Calculated properties

- 10H-SiC (P3m1), -1% uniaxial deformation along [0001]: GFN1-xTB (tight binding) volume per atom 11.2 Å³ per atom; vs expt.: unstrained SiC (P3m1): volume = 10.34 Å³/atom (diffraction)
- LuYTa₂O₈ (P2): r2SCAN computed minimum direct energy gap 4.975 eV
- HgZn₄Te₄S (I4̄): Stillinger-Weber (force field) volume per atom 27.5 Å³ per atom
- InAl₃Te₄ (P6₃mc): r2SCAN+D3(BJ) directionally averaged hole effective mass (harmonic mean) 0.356 mₑ
- hcp Cu: PBEsol electronic DOS in a window of about ±0.2 eV centered on the Fermi energy 0.321 states/eV per atom, average Fermi velocity 10.00 10⁵ m/s, modulus of rigidity (Hill average) 57.60 GPa, polycrystalline Young's modulus (Hill) 154.7 GPa, c12 141.8 GPa, c13 101.8 GPa; vs expt.: Cu (fcc, Fm-3m): shear modulus = 44 GPa; Cu (phase not stated): Young's modulus = 117 GPa (73 K)
- PbSn3Se3S (Amm2): PET-OMat-S (machine-learned potential) formation energy -0.46 eV/atom
- CuAu-ordered CuAlS₂, at 3 GPa: PET-MAD-S 1.6+D3(BJ) (machine-learned potential) directionally averaged lattice thermal conductivity κ_L at 300 K 8.420 W m⁻¹ K⁻¹, phonon thermal conductivity perpendicular to the c-axis at 300 K 9.447 W m⁻¹ K⁻¹, lattice thermal conductivity in the c direction at 300 K 6.366 W m⁻¹ K⁻¹, isotopically pure lattice thermal conductivity κ_pure at 300 K, averaged over x, y and z 8.491 W m⁻¹ K⁻¹
- Sc₂InN₃ (P3̄m1), -3.6% (0001) biaxial strain, out-of-plane dimension fixed: GW (G0W0@r2SCAN) computed minimum direct energy gap 3.132 eV
- BaMgCu₂V₂O₈ (P3̄): r2SCAN formation energy -2.40 eV/atom
- L21 YAu₂In: PBEsol (remark: without LO-TO splitting) highest optical phonon frequency at Γ 152 cm^-1
- Li2BaSrP2 (Imm2): PBEsol isotropic aggregate V_S 3.070 km/s, Θ_D (elastic) 353.9 K, directionally averaged hole effective mass (harmonic mean) 0.255 mₑ
- Zn₃S₂Te (I4̄m2), +3.6% (001) biaxial strain, out-of-plane dimension fixed: r2SCAN computed minimum direct energy gap 1.531 eV